{"formula": "alpha-GeTe", "sg": "R3m, rhombohedral", "case": "+1.6% biaxial strain in the (11-20) plane", "xc": "PBEsol", "remark": "without LO-TO splitting", "highest zone-center phonon frequency [cm⁻¹]": 130, "experimental value": "unstrained GeTe (rhombohedral ferroelectric, R3m): highest zone-centre phonon = 127 cm⁻¹ (Raman scattering)"}
{"formula": "alpha-NiS", "sg": "P63/mmc", "case": "+2.4% biaxial strain in the (11-20) plane", "xc": "LDA", "remark": "without LO-TO splitting", "highest zone-center phonon frequency [cm⁻¹]": 299, "experimental value": "unstrained NiS (R3m): highest zone-centre phonon = 370 cm⁻¹ (Raman)"}
{"formula": "rutile SnO2", "sg": "P42/mnm", "case": "+1.6% biaxial strain in the (001) plane, other dimensions held", "xc": "LDA", "remark": "without LO-TO splitting", "highest zone-center phonon frequency [cm⁻¹]": 711, "experimental value": "unstrained SnO2 (rutile (cassiterite), P42/mnm): highest zone-centre phonon = 773 cm⁻¹ (Raman)"}
{"formula": "tetragonal CsCdSb", "sg": "P4/nmm, tetragonal", "xc": "PBEsol", "remark": "without LO-TO splitting", "highest zone-center phonon frequency [cm⁻¹]": 138}